{"compound": "FeCo2Ir2ZnGa2", "space_group": "Imma, orthorhombic", "method": "r2SCAN", "density ρ [g/cm^3]": 12.43, "avg. NN distance rNN [Å]": 2.508, "length of lattice vector a [Å]": 5.863, "cell length b [Å]": 11.75, "cell length c [Å]": 5.916}
{"compound": "Hf2ZrNi4Si4", "space_group": "Immm", "system": "+2% uniaxial strain along [001]", "method": "MACE-MPA-0 (machine-learned potential)", "average volume per atom [A^3/atom]": 14.4}
{"compound": "C8H26Al2N4", "space_group": "P-1, triclinic", "system": "+2% biaxial strain parallel to (001)", "method": "r²SCAN+D3(BJ)", "electron effective mass [m₀]": 1.20}
{"compound": "Fe7Ni2", "space_group": "P-3m1, trigonal", "system": "+3.6% (0001) biaxial strain, out-of-plane dimension fixed", "method": "HSE06", "average DOS within approximately ±0.2 eV of the Fermi level [states/eV per atom]": 0.284, "near-EF spin polarization [%]": -15.62, "largest local magnetic moment (spin contribution) [Bohr magnetons]": 3.264}
{"compound": "Cr2Mn3Al", "space_group": "P4/mmm, tetragonal", "system": "5 GPa", "method": "r2SCAN", "volume strain εV [%]": -1.882}
{"compound": "CsRbCu6Se4", "space_group": "Cm, monoclinic", "method": "r2SCAN", "average volume per atom [A^3/atom]": 21.2}
{"compound": "InTlF6", "space_group": "P-3, trigonal", "method": "SCAN+rVV10", "remark": "doubtful: it includes the strain energy of another functional's geometry", "E_f [eV per atom]": -2.34}
{"compound": "Cd5MnPt6", "space_group": "Immm, orthorhombic", "method": "PBEsol", "average volume per atom [A^3/atom]": 16.3}
{"compound": "Sr2MgH6", "space_group": "P-3m1, trigonal", "measured": "a = 5.561, c = 4.171 Å (293 K, powder diffraction)", "method": "PBEsol", "length of lattice vector a [Å]": 5.412, "cell length c [Å]": 4.148, "density ρ [g/cm^3]": 3.244, "avg. NN distance rNN [Å]": 2.074}
{"compound": "KCr2F7", "space_group": "Cmmm, orthorhombic", "method": "HSE12s", "remark": "not the ground state", "calculated E_gap [eV]": 4.49}
{"compound": "palladium dihydride", "space_group": "Fm-3m, cubic", "method": "HISS", "average volume per atom [A^3/atom]": 7.1}
{"compound": "Ba3Sr5Mg", "space_group": "Imm2, orthorhombic", "system": "+0.75% biaxial strain parallel to (010)", "method": "r2SCAN", "length of lattice vector a [Å]": 5.096, "cell length b [Å]": 13.69, "cell length c [Å]": 13.97, "density ρ [g/cm^3]": 2.979, "avg. NN distance rNN [Å]": 4.015, "d_min(Mg–first shell) [Å]": 3.930}